Calculated properties

With r2SCAN meta-GGA, we obtain for TaOs4Al3 (Pmma, No. 51) a cell volume per atom of 14.3 Å^3/atom.

Calculations on V3Cr (Fm-3m, No. 225) (treated as non-magnetic) with r2SCAN meta-GGA yield a cell volume per atom of 12.7 Å^3/atom.

Calculations on D019 Ni3In with r2SCAN meta-GGA yield a cell volume per atom of 12.7 Å^3/atom.

With r2SCAN meta-GGA, we obtain for Ti2Ni8IrPtAl4 (Pmmm) a cell volume per atom of 12.3 Å^3/atom.

Calculations on Mn3CoNi2 (P4/mmm) with r2SCAN meta-GGA yield a cell volume per atom of 12.2 Å^3/atom.

With r2SCAN meta-GGA, we obtain for Hf6NiAlSb (P-62c, No. 190) a cell volume per atom of 20.0 Å^3/atom.

Calculations on Ti2Ge (P-62m) with r2SCAN meta-GGA yield a cell volume per atom of 16.2 Å^3/atom.

Calculations on Sc4Cu2O (I4/mmm, No. 139) with r2SCAN meta-GGA yield a cell volume per atom of 17.2 Å^3/atom.

Measurements on YGa2 (P6/mmm) find a volume of 21.05 Å³/atom (diffraction). Calculations on YGa2 (I41/amd) with r2SCAN meta-GGA yield a cell volume per atom of 20.9 Å^3/atom.

With r2SCAN meta-GGA, we obtain for Ta2Nb2P3S (P-6m2, No. 187) a cell volume per atom of 15.8 Å^3/atom.

Measurements on GaP (F-43m) find a volume of 20.24 Å³/atom (diffraction). With r2SCAN meta-GGA, we obtain for zinc-blende gallium monophosphide a cell volume per atom of 20.3 Å^3/atom.

With r2SCAN meta-GGA, we obtain for NaPaN2 (I41/amd) a cell volume per atom of 14.8 Å^3/atom.